First-principles data

GW (G₀W₀@PBE) predicts that layered alpha-lithium aluminum oxide (at a pressure of 4.5 GPa) has a calculated smallest direct gap of 9.708 eV.
PET-OMAD-S (machine-learned potential) predicts that stolzite (PWO) has a volume of 14.8 Å³/atom. Experimentally, it has a volume of 14.91 Å³/atom (1 K, diffraction).